DFT results

PtLi8 in I4/mmm (-3.6% biaxial strain in the (001) plane, other dimensions held) was studied in DFT (r2SCAN), where its average nearest-neighbor distance equals 2.587 angstrom and its longest center-to-vertex distance in the Pt coordination polyhedron equals 2.712 angstrom.
ordered LaAl0.25Ga0.75O3 in #2 was studied in DFT (PBEsol), where its G_VRH equals 88.46 GPa, its VRH Young's modulus equals 227.1 GPa, its Hill-averaged Poisson ratio equals 0.284, its polycrystalline P-wave velocity equals 6.418 km s⁻¹ and its transverse wave speed c_T in a polycrystalline solid equals 3.528 km s⁻¹.
Within hybrid DFT (HSE06), Sr2SH2 in #164 (strained +4.5% in shear between [1-100] and [0001]) is found to have an average nearest-neighbor distance of 2.601 angstrom, a shortest center-to-vertex distance in the S coordination polyhedron of 2.948 angstrom and a longest center-to-vertex distance in the S coordination polyhedron of 3.015 angstrom.
Within DFT (r2SCAN), Nb2Sr2O7 in #36 (-2% strain applied along the [100] axis) is found to have an a of 3.885 angstrom, a length of lattice vector b of 27.00 angstrom, a cell length c of 5.813 angstrom, a density ρ of 5.153 g/cm³, an average nearest-neighbor distance of 2.005 angstrom and a shortest center-to-vertex distance in the Sr coordination polyhedron of 2.461 angstrom. Experimentally, Nb2Sr2O7 (Cmc21) has a = 3.933, b = 26.726, c = 5.683 Å (on the paper's own axes). Experimentally, unstrained Nb2Sr2O7 (Cmc21) has a density of 5.1 g/cm³ (X-ray density).
Within DFT (PBEsol), NiPtCo in #156 (+1.5% biaxial strain parallel to (11-20)) is found to have a net magnetization of 0.92 μB/atom.
Within MACE-MPA-0 (machine-learned potential), Al7Ni5 in #38 is found to have a formation enthalpy of -0.38 eV atom⁻¹.
stannite-type ZnCu2GeSe4 (+2% biaxial strain parallel to (100)) was studied in DFT (PBEsol), where its strain-induced change in total energy equals 4.126 meV/atom and its half-trace of the in-plane stress tensor (compression negative) equals 1.528 GPa.
V4Ta3 in #139 was studied in DFT (PBEsol), where its density ρ equals 11.79 g/cm³, its average nearest-neighbor distance equals 2.665 angstrom, its a equals 3.105 angstrom, its cell length c equals 21.80 angstrom and its average distance from the V site to its 8 nearest neighbors equals 2.678 angstrom.